Computed values

Compound & Symmetry & System & Theory & Remark & Result & experiment \\
\hline
trigonal ordered Hf$_{0.2}$Ti$_{0.8}$S$_{2}$ & #164 & neutral vacant titanium site (VTi) (site 1 of 2), 45-atom cell, from the pure elements & HSE06+D3(BJ) & doubtful: it includes the strain energy of another functional's geometry & E$_{f}$ 6.33 eV & - \\
monoclinic SnBiSe$_{3}$ (010) surface & #11 & 8.1 Å film & PET-OMat-S (machine-learned potential) & - & γ$_{surf}$ 0.20 J/m2 & - \\
monoclinic ScHf$_{2}$Co$_{4}$Si$_{4}$ & #12 & neutral scandium on the hafnium site (ScHf), 33-atom cell & HSE06 hybrid DFT & - & average DOS within approximately ±0.4 eV of the Fermi level 0.407 states/eV per atom & - \\
orthorhombic Nb$_{3}$WMo$_{2}$ (100) surface & #65 & 6.8 Å film & HSE06 hybrid DFT & - & calculated band gap 0.00 eV & - \\
Nb2Ga3Al3 & P-4m2 & Ta substituting for Nb, 1 in 8 & HSE06 hybrid DFT & - & calculated occupied-unoccupied gap 0.000 eV & - \\
monoclinic Ge$_{5}$Si (010) surface & #11 & 8.0 Å film, hydrogen-capped & HISS & - & calculated direct band gap 2.063 eV & - \\
tetragonal La$_{2}$AuCu$_{2}$ & #127 & substitutional cadmium on the copper site (CdCu), 1 in 12 & HSE06 hybrid DFT & - & average DOS within approximately ±0.4 eV of the Fermi level 0.670 states/eV per atom & - \\
trigonal HfZrO & #156 & - & r2SCAN meta-GGA & - & V/N 15.6 A^3/atom & - \\
triclinic KAuI$_{4}$O$_{12}$ & #1 & substitutional tin on the iodine site (SnI) (site 3 of 4), 12.5% Sn & CAM-B3LYP & - & calculated occupied-unoccupied gap 4.220 eV; net spin magnetisation per cell 1 Bohr magnetons; max. atomic spin moment m$_{s}$ 0.322 Bohr magnetons & - \\
trigonal SrYPt$_{2}$P$_{2}$ (11$\bar{2}$0) surface & #164 & 6.1 Å film & r2SCAN meta-GGA & - & γ$_{surf}$ 1.33 J/m2 & - \\
zinc-blende CdSe & F-43m & Pt substituting for Cd, 1 in 16 & mBEEF & doubtful: it includes the strain energy of another functional's geometry & ΔE$_{sub}$ 3.12 eV & - \\
trigonal ZrTaS$_{2}$Te$_{2}$ & #156 & substitutional niobium on the tantalum site (NbTa), 1 in 4 & r2SCAN+rVV10 & - & average DOS within approximately ±0.4 eV of the Fermi level 0.463 states/eV per atom & - \\
Hf4InGa & P4/mcc & neutral Hf vacancy, 24-atom cell, from the pure elements & r2SCAN+SOC & doubtful: it includes the strain energy of another functional's geometry & E$_{f}$ 2.99 eV & - \\
α-trisilicon tetranitride & - & - & HISS & - & calculated width of the largest electronic gap close to E$_{F}$ 6.952 eV; calculated occupied-unoccupied gap 6.952 eV & optical gap = 5.6 eV (powder, diffuse reflectance edge) \\
tetragonal Fe$_{2}$Pt$_{5}$Ni$_{3}$ (101) surface & #123 & 10.6 Å film & HISS & doubtful: it includes the strain energy of another functional's geometry & γ$_{surf}$ 1.77 J/m2 & - \\
Sr$_{4}$Sb$_{2}$N & - & (100)-oriented slab, about 10 Å thick (on the ordered crystal's own axes) & DFT (PBEsol) & - & average DOS within approximately ±0.2 eV of the Fermi level 1.077 states/eV per atom & - \\
Fe3Pd5 & P4/mmm & (110) surface, 3.8 Å film & HSEsol & - & calculated band gap 0.00 eV & - \\
tetragonal MgLa$_{2}$P$_{2}$ (101) surface & #127 & 10.6 Å film & OFR2 & doubtful: it includes the strain energy of another functional's geometry & γ$_{surf}$ 1.44 J/m2 & - \\
cubic V$_{3}$Se & #223 & - & PET-OMat-S (machine-learned potential) & - & heat of formation -0.23 eV/atom & - \\
InCrS$_{3}$ & - & substitutional antimony on the sulfur site (SbS) (next to 1 Cr and 2 In) in a sheet, 1 in 12 & DFT (PBEsol) & doubtful: the moment doesn't fit the electron count, so bands are partly filled on this k-mesh & net spin magnetisation per cell 11.44 Bohr magnetons; max. atomic spin moment m$_{s}$ 2.712 Bohr magnetons & - \\
tetragonal HfIr$_{5}$Al$_{4}$ & #123 & - & DFT (PBEsol) & - & V/N 14.1 A^3/atom & - \\
Ni2Si3 & P63/mmc & Co substituting for Ni, 1 in 12 & r2SCAN meta-GGA & - & a 3.649 Å; lattice parameter c 11.10 Å; average distance from the dopant site to its 8 nearest neighbors 2.320 Å; relative change in volume per atom -0.193 % & - \\
orthorhombic W$_{3}$MoS$_{2}$Te$_{6}$ & #25 & substitutional scandium on the tungsten site (ScW) (site 3 of 3), 1 in 6 & rVV10 & - & ΔE$_{sub}$ -1.13 eV & - \\
Sr2MgPd3Ge4 & P-4m2 & neutral Mg-on-Ge antisite (site 1 of 3), 30-atom cell & optB88-vdW & - & average DOS within approximately ±0.4 eV of the Fermi level 0.469 states/eV per atom & - \\